First-principles data

ZrRuB (space group Pmma)
functional: GGA-PBEsol
volume: 13.0 Å³/atom

Rb3NaSrCl6 (space group R-3c)
functional: r²SCAN+rVV10
formation energy: -2.41 eV/atom

CeNi16Si7O32 (space group P-43m)
functional: r²SCAN+U
volume: 9.7 Å³/atom

Ca2Eu(BO3)2 (space group C2/c)
functional: r²SCAN
shear modulus: 33 GPa
Young's modulus: 88 GPa

β-HfB2O5
functional: HSE
computed band gap: 6.30 eV

CsSc3ZrS6 (space group P2_1/m)
functional: r²SCAN
computed band gap: 0.00 eV

(11-20)-oriented Cd6Te5S surface (space group P31m)
functional: r²SCAN+rVV10
surface energy: 0.35 J/m2

MgTa2O6 (space group P321)
functional: HSE
formation energy: -2.94 eV/atom

Nb3Mo2Ge3C (space group P63/mcm)
functional: r²SCAN
magnetic moment: 0.00 μB/atom

(11-20)-oriented Cu3O2 surface (space group R-3m)
functional: r²SCAN
remark: on (11−20), next to Cu and O
barrier to splitting gaseous H2 in r2SCAN: 0.64 eV
energy of H2's fragments side by side in r2SCAN: -0.21 eV
transition-state energy for splitting H2 in r2SCAN: 0.64 eV

LiCa2AsSe (space group P6_3/mmc)
functional: r²SCAN+rVV10
formation energy: -1.65 eV/atom

(0001)-oriented Mg4Ti3N4 surface (space group P-3m1)
functional: the study of adsorption in HSE06 (starting from r²SCAN's structures)
adsorption energy of Cl by HSE06: -2.13 eV
adsorption energy of OH by HSE06: -2.07 eV
adsorption energy of Cl less that of OH by HSE06: -0.06 eV

BeHf8Te4 (space group I-42m)
functional: r²SCAN+rVV10
volume: 23.6 Å³/atom

Rb8Hg4InVSi2Te16 (space group P-42m), Cu_i center
functional: r²SCAN+rVV10
binding energy of one added Cu atom: 0.13 eV
volume that one added Cu atom takes up: 10.0 Å³
change of the cell's net moment with one Cu atom added: 1 μB

MgCu3 (space group Pm-3m)
functional: r²SCAN
shear modulus: 46 GPa
Young's modulus: 121 GPa

Tl2HgCdInTa3O14 (space group C2/c)
functional: r²SCAN+rVV10
volume: 12.9 Å³/atom

Ta2Nb3Ni17TlSb2 (space group P4/mmm)
functional: r²SCAN
density: 9.85 g/cm³
energy above competing phases: 29 meV/atom
cohesive energy: 5.12 eV/atom
states at Fermi level: 0.39 per eV per atom

CsLi3Ba4As3 (space group P-6m2)
functional: r²SCAN+rVV10
remark: the magnetic order is undecided
magnetic moment: 0.16 μB/atom

NaV8S10 (space group Pm)
functional: r²SCAN
remark: the magnetic order is undecided
largest atomic moment: 2.17 μB
magnetisation: 0.04 T
size of the spin polarisation at Fermi level: 67 %

LaB3O6 (space group C2/c)
functional: r²SCAN
volume: 10.6 Å³/atom
observed: volume 10.60 Å³/atom (diffraction)

RbAl7O2N6 (space group I-4m2)
functional: r²SCAN+rVV10
density: 3.60 g/cm³
energy above competing phases: 74 meV/atom
cohesive energy: 5.74 eV/atom

HgTa2O6 (space group Pbcn)
functional: r²SCAN
computed least direct gap: 3.46 eV

BaThS3 (space group Cmcm)
functional: r²SCAN
density: 5.33 g/cm³
energy above competing phases: 39 meV/atom
cohesive energy: 5.74 eV/atom

(101)-oriented SrCaLaCu2ZnSi3 surface (space group C2/m)
functional: r²SCAN
work function: 3.54 eV